First-principles data

HgP2 in P63/mmc, +3% equibiaxial strain in (0001); HSE06+D3; theoretical band gap E_g: 0.60 eV
CuMg2 in P-3m1; DFT-LDA; enthalpy of formation: 0.16 eV atom⁻¹; vs measured: CuMg2 (Fddd): formation enthalpy -29.41 kJ/mol (calorimetry)
NaCsO8BrCl in R3m; MACE-MPA-0+D3(BJ) (machine-learned potential); K_0: 12 GPa
Bi2CN2O2 in P-3m1; RPA@r²SCAN (remark: doubtful: it includes the strain energy of another functional's geometry); enthalpy of formation: -0.44 eV atom⁻¹
Ga6RuBa in P4/mmm; DFT (r2SCAN); density: 6.804 g/cm^3; avg. NN distance r_NN: 2.663 Å; lattice constant a: 4.393 Å; lattice parameter c: 8.306 Å; mean distance between the ruthenium site and the 8 closest atoms: 2.570 Å
NiMnKF6 in Imma; PBE+U; net magnetic moment μ: 0.22 μ_B/atom
Ag3Cu2NiIr in Cm; DFT (PBEsol); electronic density of states near the Fermi level (within about 0.2 eV): 0.662 states/eV per atom
GaLuSc6O in F-43m, in the Y6LuGaO lattice; DFT (r2SCAN); electronic density of states near the Fermi level (within about 0.2 eV): 0.790 states/eV per atom
SnCa2O4 in I4/mmm; SevenNet-l3i5 (machine-learned potential); mean atomic volume: 14.2 Å^3/atom; vs measured: SnCa2O4 (Pbam): volume 13.02 Å³/atom (diffraction)
CdLiKS2 in C2/m; LMBJ; theoretical band gap E_g: 3.85 eV
LuCsCl2Br2 in R3m, under 1 GPa; r²SCAN+rVV10; harmonic mean of the directional hole effective masses: 2.236 mₑ
MgSr2AsPO8 in R3m; MACE-MPA-0 (machine-learned potential); enthalpy of formation: -2.52 eV atom⁻¹
Fe2UP2 in P4/nmm; PBEsol+SOC; net magnetic moment μ: 0.01 μ_B/atom
UNi5Si3 in P4/mmm; rev-vdW-DF2; electronic density of states near the Fermi level (within about 0.2 eV): 1.776 states/eV per atom; largest atomic spin magnetic moment: 0.000 μ_B
ZnMg5SSe5 in R3; PET-MAD-S 1.6 (machine-learned potential); shear modulus (VRH average): 18.24 GPa; E_Hill: 48.91 GPa; elastic stiffness constant C11: 78.11 GPa; elastic stiffness constant C12: 41.08 GPa; elastic stiffness constant C13: 35.31 GPa; elastic stiffness constant C33: 81.00 GPa
Sc3SiS2 in Immm, +0.5% equibiaxial strain in (001); hybrid DFT (HSE06); electronic density of states near the Fermi level (within about 0.2 eV): 0.234 states/eV per atom; E_strain: 0.546 meV atom⁻¹; mean in-plane stress (negative in compression): 0.987 GPa
SnInCuO4 in Imma; DFT (r2SCAN); density: 6.571 g/cm^3; avg. NN distance r_NN: 2.111 Å; lattice constant a: 6.327 Å; lattice constant b: 6.388 Å; lattice parameter c: 9.031 Å; mean distance between the oxygen site and the 4 closest atoms: 2.147 Å
Bi6FeO12 in R-3; DFT (PBEsol); enthalpy of formation: -1.20 eV atom⁻¹
NiCoSi2 in Pmc21, -1% equibiaxial strain in (001); GFN1-xTB (tight binding); mean atomic volume: 12.8 Å^3/atom
BiAlO3 in C2/m; DFT (PBEsol); shear modulus (VRH average): 38.32 GPa; E_Hill: 102.8 GPa; ν_VRH: 0.342; polycrystalline P-wave velocity: 4.519 km s⁻¹; isotropic aggregate V_S: 2.215 km s⁻¹
TiC in P63/mmc, under 2 GPa; DFT (r2SCAN); volume strain ε_V: -0.823 %
RhAuCs2F6 in Fm-3m, in the Cs2AgRhF6 lattice; DFT (PBEsol); optical absorption threshold at 10 per micron: 1.625 eV; reflectivity R(λ = 589 nm): 23.64 %; RI at 589 nm: 1.949; k (589 nm): 1.230; RI at 193 nm: 1.692; k (193 nm): 0.555
TlMoOCl4 in C2, uniaxial strain ε = +3% along [001]; PBEsol+SOC; net magnetic moment μ: 0.14 μ_B/atom
In3HfTi12 in Imm2, under 3 GPa; PET-MAD-S 1.6 (machine-learned potential); mean atomic volume: 17.7 Å^3/atom
C16H10ZnN4S4 in C2; rVV10 (remark: doubtful); electron effective mass m*: 3.34 mₑ
C4H12Br6O4Ta2 in P-1, -4.5% biaxial strain in the (001) plane, other dimensions held; rVV10; harmonic mean of the directional hole effective masses: 2.198 mₑ; E_strain: 8.148 meV atom⁻¹; mean in-plane stress (negative in compression): -2.367 GPa
Hg4MgS5 in P63mc; optB88-vdW (remark: doubtful: it includes the strain energy of another functional's geometry); enthalpy of formation: -0.62 eV atom⁻¹
TaK2Cl6 in Fm-3m; SCAN; electronic density of states near the Fermi level (within about 0.2 eV): 0.991 states/eV per atom
CdPb4S2Se3 in R-3m; r²SCAN+SOC; electron effective mass m*: 0.11 mₑ
NbOBr2 in C2; HSE06+D3; mean atomic volume: 23.4 Å^3/atom
C2H6Br5SeTa in Cmc21, +0.8% equibiaxial strain in (100); mBEEF (remark: doubtful); electron effective mass m*: 4.33 mₑ
V3Ta2Al in P4/mmm, on the lattice of V3W2Al; DFT (PBEsol); K_0: 220 GPa